Simulation summary

Mg7S2Se3Te2 in R3m, (0001)-plane biaxial strain: -1% by DFT-PBEsol -> atomic volume 27 Å^3/atom
ordered HgS0.4Se0.4Te0.2 in R3m by DFT (LDA) -> atomic volume 28 Å^3/atom
ordered SnS0.4Se0.4Te0.2 in R3m by HSE03 -> atomic volume 28 Å^3/atom
Ga4PN2Sb in P-4m2 by DFT (LDA) -> atomic volume 17 Å^3/atom
GaBr2I in P63/mmc by AM05 -> atomic volume 42 Å^3/atom
In3GaSe4 in R3m, -0.8% uniaxial strain along [11-20] by rVV10 -> atomic volume 29 Å^3/atom
Sn3Si4 in R-3m by PET-MAD-S 1.6 (machine-learned potential) -> atomic volume 26 Å^3/atom
SnHfS2Te2 in P-3m1 by vdW-DF3-opt1 -> atomic volume 26 Å^3/atom
BaCaSnF8 in Cm by PET-MAD-S 1.6 (machine-learned potential) -> atomic volume 16 Å^3/atom
ZnAu3 in I4/mmm by vdW-DF3-opt2 -> atomic volume 17 Å^3/atom [lab value: ZnAu3 (Cmce): volume = 16.26 Å³/atom (diffraction)]
MgCa2O3 in Immm by DFT-r2SCAN -> atomic volume 12 Å^3/atom
BiIn in F-43m by DFT-r2SCAN -> atomic volume 39 Å^3/atom [lab value: BiIn (P4/nmm): volume = 29.88 Å³/atom (diffraction)]
ScGaN2 in Pmmn by DFT-PBEsol -> atomic volume 10 Å^3/atom
Zn2CdCu3S6 in P3m1 by DFT-PBEsol -> atomic volume 19 Å^3/atom
CuTiHf in I4mm, under uniaxial strain of -3% in the [100] direction by DFT-PBEsol -> atomic volume 16 Å^3/atom
AlBiO4 in Cmmm by DFT-HSE06 -> atomic volume 11 Å^3/atom
ordered Mg0.8Zn0.2O in I4/mmm, at p = 12 GPa by DFT-r2SCAN -> atomic volume 9 Å^3/atom
KAcSn2Se4 in I4/mmm by PET-MAD-S 1.6 (machine-learned potential) -> atomic volume 30 Å^3/atom
Zr2V2CN in P2/m by DFT-PBEsol -> atomic volume 13 Å^3/atom
Sn2Mg2GeO8 in C2 by mBEEF -> atomic volume 12 Å^3/atom
Cd6PtPdSr2 in Amm2 by PET-OMAD-S (machine-learned potential) -> atomic volume 24 Å^3/atom
BiMgBaH in P4/nmm by vdW-DF3-opt1 -> atomic volume 26 Å^3/atom
SnIn3Au2 in P-4m2 by r2SCAN-L -> atomic volume 25 Å^3/atom
Hg3Zn2S4Te in R3m by DFT-r2SCAN -> atomic volume 25 Å^3/atom